DFT results

| Compound | Symmetry | System | Theory | Remark | Result | experiment |
|---|---|---|---|---|---|---|
| WS2 | - | sheet, +3% uniaxial strain along a shortest lattice vector | PBE | - | energy relative to the unstrained cell 10.15 meV/atom; uniaxial stress, positive in tension 3.652 N/m | - |
| MgZn3O4 | Amm2 | -1.2% uniaxial strain along [010] | PBEsol | - | energy relative to the unstrained cell 0.657 meV/atom; uniaxial stress, positive in tension -1.383 GPa | - |
| TaSiC2 | P63mc | +4.5% uniaxial strain along [1-100], other dimensions held | PBEsol | - | density of states within about 0.2 eV of the Fermi level 0.363 states/eV per atom | - |
| tetragonal ZrO<sub>2</sub> | P4<sub>2</sub>/nmc | under 7.5 GPa pressure | r2SCAN | without LO-TO splitting | top optical phonon 683 cm⁻¹ | ZrO2 (tetragonal, P42/nmc) at ambient pressure: highest zone-centre phonon 648 cm⁻¹ (powder, Raman spectroscopy) |
| rhombohedral GaScMg<sub>3</sub>O<sub>6</sub> | R3m | - | SevenNet-l3i5 (machine-learned potential) | - | shear modulus (Hill average) 57.16 GPa; Young's modulus (Hill average) 150.4 GPa; elastic constant C11 218.2 GPa; elastic constant C12 114.0 GPa; elastic constant C13 86.33 GPa; elastic constant C33 218.5 GPa | - |
| Hf2ZrTiSe8 | I-4 | - | PBEsol | - | energy of formation -1.0 eV per atom | - |
| trigonal Te | P3<sub>2</sub>21 | under uniaxial strain of -0.8% in the [11-20] direction | PET-OMAD-S+D3(BJ) (machine-learned potential) | doubtful | volume 30 Å³ per atom | unstrained Te (P3121): volume 33.99 Å³/atom (diffraction) |
| orthorhombic CoRuLu<sub>2</sub>C<sub>2</sub> | Pmmm | - | PBEsol | - | volume 14 Å³ per atom | - |
| AgPt3Au2 | C2 | -0.8% biaxial strain in the (001) plane | r2SCAN | - | lattice constant a 4.883 Å; lattice constant b 8.497 Å; lattice constant c 4.883 Å; density 18.62 g/cm³; mean distance to the nearest neighbour 2.779 Å; shortest distance from Ag to its first shell of neighbours 2.801 Å | - |
| rhombohedral CSi<sub>3</sub> | R3m | - | PBE | - | lowest optical phonon at the zone centre (negative if imaginary) 149.1 cm⁻¹ | - |
| InSe | - | atomically thin sheet, biaxially strained in plane by +0.5% | vdW-DF-cx | - | ionization potential 6.1 eV | - |
| monoclinic ordered MnS<sub>0.5</sub>Se<sub>0.5</sub> | C2/m | under uniaxial strain of +1.6% in the [001] direction, other dimensions fixed | HSE06 | - | net moment 0.0 μB per atom | - |